DFT results

crystal, space group, functional, volume [Å³/atom], experimental value
C5H3BrO2, "P21/c, #14", r2SCAN+rVV10, 11.8, "volume = 12.53 Å³/atom (173 K, diffraction)"